According to DFT (PBEsol), the ruthenium molybdenum nitride RuMoN (space group #129) has a cell volume per atom of 11.7 Å³ per atom.
According to GW (G0W0 from PBE), Tl3VSe4 (space group I-43m) has a calculated band-gap energy of 2.43 eV.
At the MACE-MPA-0 (machine-learned potential) level, Mo1 Nb1 S2 Se2 (space group #160) (remark: doubtful: it includes the strain energy of another functional's geometry) shows an E_form of -0.80 eV per atom.
At the DFT (r2SCAN) level, Br1 Cl5 Pb3 (space group #36) (pressurized to 4.5 GPa) shows a calculated smallest valence-to-conduction band gap at the same k-point of 3.326 eV.
According to PBE0@PBE, NaCl-type baria (pressurized to 4 GPa) has a calculated band-gap energy of 4.14 eV. As measured, BaO (Fm-3m) at ambient pressure has a band gap of 4.2 eV (single crystal).
At the DFT (PBEsol) level, the zirconium molybdenum nitride Zr2MoN3 (space group #164) shows a cell length a of 3.180 Å, a length of lattice vector c of 7.571 Å, a ρ of 8.026 g/cm^3, a mean NN distance of 2.215 Å, a minimum first-shell distance around Zr of 2.226 Å and a distance from Zr to its farthest first-shell neighbor of 2.270 Å.
According to DFT (r2SCAN), ZnSe (zinc monoselenide) (space group #186) (at the lattice parameters of ZnS) (remark: without LO-TO splitting) has a highest-frequency Γ mode without LO–TO splitting of 279 1/cm. When unstrained ZnSe (zinc blende, F-43m) is measured, the highest zone-centre phonon is 205 cm⁻¹ (powder, 300 K, Raman scattering).
At the rev-vdW-DF2 level, Bi2 O1 Se2 (space group #129) shows a calculated smallest valence-to-conduction band gap at the same k-point of 0.815 eV.
According to DFT (r2SCAN), InN (indium mononitride) (space group #216) ((001) in-plane biaxial strain of -1.5%) has a cell volume per atom of 15.4 Å³ per atom. In experiments on unstrained InN (P63mc), the volume is 15.39 Å³/atom (diffraction).
According to GFN1-xTB (tight binding), As3 In4 P1 (space group #121) has a bulk modulus of 56 GPa.
At the PW91 level, Ge4 Si3 Ta1 (space group #115) shows an E_form of 0.37 eV per atom.
At the DFT (LDA) level, VS2 (vanadium(IV) sulfide) (space group #164) ((0001) in-plane biaxial strain of +2.4%) shows an electronic density of states at the Fermi level N(EF) of 0.851 states/eV per atom, an average electron speed at the Fermi level of 2.939 10⁵ m/s and a direction-averaged in-plane stress σip (positive for tension) of 5.222 GPa.